Computed values

Formula & Space group & Case & observed & Method & Remark & ω_max(Γ) [cm^-1] \\
\hline
tetragonal Cu2CaSi2 & I4/mmm & - & - & PET-OMAD-S (machine-learned potential) & without LO-TO splitting & 433 \\
cubic TiRu2Nb & Fm-3m & - & - & PET-OMAD-S (machine-learned potential) & without LO-TO splitting & 238 \\
B1 calcium telluride & - & at a pressure of 6 GPa & - & DFT (PBEsol) & without LO-TO splitting & 204 \\
GaBP2 & P3m1 & - & - & PBEsol+D3(BJ) & without LO-TO splitting & 720 \\
rock-salt TaC & Fm-3m & +1% biaxial strain in the (001) plane, other dimensions held & - & SevenNet-l3i5 (machine-learned potential) & without LO-TO splitting & 497 \\
hexagonal Ru2TaTi & P-6m2 & - & - & PET-OMAD-S (machine-learned potential) & without LO-TO splitting & 248 \\
tetragonal AlGaN2 & P4/mmm & uniaxially strained by -1% along [001] & - & DFT (PBEsol) & without LO-TO splitting & 662 \\
fluorite-type platinum dialuminide & - & - & - & PET-OMAD-S (machine-learned potential) & without LO-TO splitting & 294 \\
HgMgS2 & P3m1 & - & - & DFT (PBEsol) & without LO-TO splitting & 328 \\
LiGa & Fd-3m & - & - & PET-OMAD-S (machine-learned potential) & without LO-TO splitting & 355 \\
NaCl-type barium sulfide & - & +0.8% (001) biaxial strain & unstrained BaS (Fm-3m): highest zone-centre phonon = 150 cm⁻¹ (infrared reflection TO mode) & PET-OMat-S+D3(BJ) (machine-learned potential) & without LO-TO splitting & 152 \\
vacancy-ordered double perovskite cesium tellurium iodide & - & at a pressure of 1 GPa & - & DFT-LDA & without LO-TO splitting & 176 \\
rhombohedral RbO3Br & R3m & +0.5% (0001) biaxial strain & - & DFT (PBEsol) & without LO-TO splitting & 772 \\
cubic titanium dibromide (TiBr2) & Fm-3m & - & - & PET-OMat-S (machine-learned potential) & without LO-TO splitting & 158 \\
2H-SnS2 & P-3m1 & at 4.5 GPa & SnS2 (P-3m1) at ambient pressure: highest zone-centre phonon = 339 cm⁻¹ (single crystal, room-temperature far-infrared reflectivity) & PET-OMat-S+D3(BJ) (machine-learned potential) & without LO-TO splitting & 339 \\
alpha-Sn & Fd-3m & - & Sn (diamond cubic (alpha-Sn), Fd-3m): highest zone-centre phonon = 198 cm⁻¹ (film, 300 K, Raman spectroscopy) & GFN1-xTB (tight binding) & without LO-TO splitting & 214 \\
tetragonal Al2PSb & P-4m2 & uniaxially strained by +1.2% along [110] & - & DFT (PBEsol) & without LO-TO splitting & 381 \\
HgZnSeTe & R3m & - & - & Stillinger-Weber (force field) & without LO-TO splitting & 306 \\
delta′-niobium nitride & P63/mmc & +2% (0001) biaxial strain & - & DFT (PBEsol) & without LO-TO splitting & 644 \\
cubic CuLi2Ge & F-43m & - & - & DFT (PBEsol) & without LO-TO splitting & 438 \\
NbMo3 & P4/mmm & - & - & DFT (PBEsol) & without LO-TO splitting & 272 \\
tetragonal lanthanum disilicide (LaSi2) & I4/mmm & - & - & DFT (PBEsol) & without LO-TO splitting & 478 \\
D022 titanium trialuminide & - & at a pressure of 6 GPa & - & EAM (force field) & doubtful: it relaxed to a cell whose proportions differ from the given one's by over 8%; without LO-TO splitting & 427 \\
A15 trivanadium silicide & Pm-3n & - & - & DFT (PBEsol) & without LO-TO splitting & 353 \\